In experiments on CuGaSe2 (I-42d), the highest zone-centre phonon is 273 cm⁻¹ (chalcopyrite, single crystal, E mode, Raman).
Q: What does DFT (PBEsol) give for chalcopyrite CGSe (remark: without LO-TO splitting)?
A: The highest-frequency Γ mode without LO–TO splitting is 244 cm⁻¹.

Experiment gives MgSO4 (Pnma) a volume of 11.35 Å³/atom (293 K, diffraction).
Task: estimate the DFT (r2SCAN) result for MgSO4 in F-43m.
Answer: average volume per atom 19.6 Å^3/atom

Q: What does RS-DDH give for Zn$_{3}$HfTi$_{2}$N$_{6}$ in C2/m?
A: The calculated electronic band gap is 1.51 eV.

Task: estimate the hybrid DFT (HSE06) result for LiCuInGaTe4 in I-4.
Answer: D$_{calc}$ 5.275 g/cm^3, average nearest-neighbor distance ⟨d$_{NN}$⟩ 2.663 Å, unit-cell edge length a 6.213 Å, cell parameter along the c axis 12.48 Å, mean nearest-neighbour (NN) distance of copper for a coordination number of 4 2.629 Å and mean nearest-neighbour (NN) distance of lithium for a coordination number of 4 2.707 Å

Q: What does DFT (r2SCAN) give for Sc$_{2}$AsTe in R$\bar{3}$m (remark: without LO-TO splitting)?
A: The highest-frequency Γ mode without LO–TO splitting is 251 cm⁻¹.

Q: What does DFT (LDA) give for rocksalt germanium(II) selenide?
A: The highest Γ-point phonon frequency of the simulation cell is 113.9 cm⁻¹.

Task: estimate the DFT (r2SCAN) result for CaHOAt in C2/m.
Answer: average electron effective mass 0.26 mₑ

Task: estimate the vdW-DF2 result for CdPbAs2 in P-4m2 (on the lattice of CdSnAs2).
Answer: electronic density of states near the Fermi level (within about 0.2 eV) 0.224 states/eV per atom and average electron speed at the Fermi level 4.067 10⁵ m/s